Calculated properties

We ran DFT-HSE06 on the (100) face of Rh5Ge2Si (Pbam) (13.4 Å film) and found that its density of states within about 0.2 eV of the Fermi level is 0.432 states/eV per atom.
When the (110) face of Mg4ZrZn5 (P4/mmm) (6.8 Å film) is calculated with DFT-r2SCAN (remark: doubtful), the density of states within about 0.2 eV of the Fermi level is 0.499 states/eV per atom.
When the (101) surface of Ag3Te2 (P-421m) (8.3 Å film) is calculated with AM05, the density of states within about 0.2 eV of the Fermi level is 0.577 states/eV per atom.
We ran r²SCAN+SOC on the (110) face of Co3Pt5 (P4/mmm) (3.8 Å film) and found that its density of states within about 0.2 eV of the Fermi level is 0.938 states/eV per atom, its largest spin moment on one atom is 2.255 μB and its largest orbital moment on one atom, in size is 0.125 μB.
We ran DFT-HSE06 on the (11-20) face of C40 TaSi2 (5.6 Å film) and found that its density of states within about 0.2 eV of the Fermi level is 0.354 states/eV per atom.
When the (100) face of Ir5Rh4 (I4/mmm) (4.0 Å film) is calculated with optB88-vdW, the density of states within about 0.2 eV of the Fermi level is 1.864 states/eV per atom.
When the (10-10) surface of PdNi5 (P-3m1) (11.0 Å film) is calculated with DFT-HSE06, the density of states within about 0.2 eV of the Fermi level is 0.259 states/eV per atom, the spin polarisation near the Fermi level is -15.69 % and the largest spin moment on one atom is 1.241 μB.
We ran DFT-HSE06 on the (100) surface of TaRu2Ge (I4/mmm) (4.1 Å film) and found that its density of states within about 0.2 eV of the Fermi level is 0.654 states/eV per atom.
When the (100) face of SrIrBN (P4/nmm) (16.9 Å film) is calculated with optB88-vdW, the density of states within about 0.2 eV of the Fermi level is 0.486 states/eV per atom.
When the (001) face of BaCuGa2 (Cmcm) (10.6 Å film) is calculated with DFT-r2SCAN (remark: doubtful), the density of states within about 0.2 eV of the Fermi level is 0.431 states/eV per atom.
We ran DFT-r2SCAN on the (110) surface of La3Cu2Zn (P4/mmm) (5.1 Å film) (remark: doubtful) and found that its density of states within about 0.2 eV of the Fermi level is 1.196 states/eV per atom.
We ran optB88-vdW on the (0001) surface of Zr3N2 (R-3c) (5.2 Å film) and found that its density of states within about 0.2 eV of the Fermi level is 1.058 states/eV per atom.
We ran DFT-PBEsol on the (10-10) surface of TiMoC2 (R-3m) (4.4 Å film) and found that its density of states within about 0.2 eV of the Fermi level is 0.555 states/eV per atom.
We ran r²SCAN+SOC on Zr2Mo2C3 (R3m) and found that its density of states within about 0.2 eV of the Fermi level is 0.574 states/eV per atom.
When a (110)-oriented film of Ca4Al2N (about 8 Å thick (on the ordered crystal's own axes), with Ba for the outermost Ca) is calculated with DFT-PBEsol, the density of states within about 0.2 eV of the Fermi level is 0.506 states/eV per atom.
When the (100) surface of Nb2Rh (I4/mcm) (9.3 Å film) is calculated with DFT-PBEsol, the density of states within about 0.2 eV of the Fermi level is 1.123 states/eV per atom.
We ran HISS on Mg2TaPt3 (P4/mmm) and found that its density of states within about 0.2 eV of the Fermi level is 0.321 states/eV per atom.
When Ca2AuGa (Amm2) is calculated with OFR2, the density of states within about 0.2 eV of the Fermi level is 0.804 states/eV per atom and the mean Fermi velocity is 4.265 10⁵ m/s.
We ran DFT-PBEsol on the (001) surface of PtCu5 (P2/m) (6.2 Å film) and found that its density of states within about 0.2 eV of the Fermi level is 0.419 states/eV per atom.
We ran DFT-HSE06 on CoPt3 (Pmmm) and found that its density of states within about 0.2 eV of the Fermi level is 0.615 states/eV per atom, its spin polarisation near the Fermi level is -29.69 % and its largest spin moment on one atom is 2.456 μB. Measurements on CoPt3 (Pm-3m) find an ordered moment of 1.64 μB (for Co, polarized neutron diffraction).
When the (110) face of MgSc2Ir (P4/mmm) (8.8 Å film) is calculated with DFT-r2SCAN, the density of states within about 0.2 eV of the Fermi level is 0.713 states/eV per atom.
When the (001) face of Ti3TaMo8 (Immm) (14.3 Å film) is calculated with SG4, the density of states within about 0.2 eV of the Fermi level is 0.994 states/eV per atom.
When Ir is calculated with DFT-PBEsol, the density of states within about 0.2 eV of the Fermi level is 0.897 states/eV per atom and the mean Fermi velocity is 8.010 10⁵ m/s.
We ran DFT-HSE06 on Tb2Ni2Sn (P4/mbm) and found that its density of states within about 0.2 eV of the Fermi level is 0.441 states/eV per atom, its spin polarisation near the Fermi level is 25.16 % and its largest spin moment on one atom is 6.071 μB.